Simulation summary

Hf3TiO8 (P-4m2); HSEsol; theoretical band gap: 3.78 eV
GeSi3 (R3m), -3% biaxial strain in the (0001) plane; Tersoff (force field) (remark: without LO-TO splitting); highest zone-center phonon frequency: 553 cm⁻¹ [observed: Si0.75Ge0.25 (diamond-type random alloy, Fd-3m): highest zone-centre phonon = 502 cm⁻¹ (film, 300 K, Raman scattering)]
W3Al (Immm), +2.4% uniaxial strain along [001]; PET-OMAD-S (machine-learned potential); energy relative to the unstrained cell: 6.079 meV/atom; uniaxial stress, positive in tension: 5.348 GPa
SSeZn2 (R3m); HSEsol; theoretical smallest direct gap: 2.347 eV
TiWNi3Al3 (R3m); DFT (PBEsol); formation energy: -0.32 eV per atom
Cl2Fe3Na2P2 (C2/c); DFT (PBEsol); volume: 17.3 Å³ per atom
GeN8Si5 (Pm), uniaxial [010] strain of -2.4%; DFT-LDA (remark: doubtful); hole mass (harmonic mean over directions): 1.261 m_e
CuGaPCl (I212121), +2% biaxial strain in the (100) plane; DFT (PBEsol); volume: 20.5 Å³ per atom
In2Mn9Zr (P4/mbm); DFT (PBE); volume: 14.3 Å³ per atom
Ba3O4Sr (Pm-3m), uniaxial [001] strain of +3%; MACE-MPA-0 (machine-learned potential); volume: 21.2 Å³ per atom
B2 AlRu (Pm-3m); r2SCAN+SOC; volume: 13.3 Å³ per atom [observed: volume = 13.39 Å³/atom (diffraction)]
NbO6Sr2Zr (P4/mmm); r2SCAN meta-GGA; density of states within about 0.2 eV of the Fermi level: 0.250 states/eV per atom